Computed values

At the vdW-DF-cx level, BIBO (BiBO) shows an incompressibility of 45 GPa. Experimentally, it has a bulk modulus of 38 GPa (high-pressure powder XRD). At the LDA, Reuss's bound, as under hydrostatic pressure level, layered LCO shows an incompressibility of 167 GPa. In experiments on it, the bulk modulus is 141 GPa (layered rhombohedral (O3), powder, 300 K, high-pressure synchrotron XRD).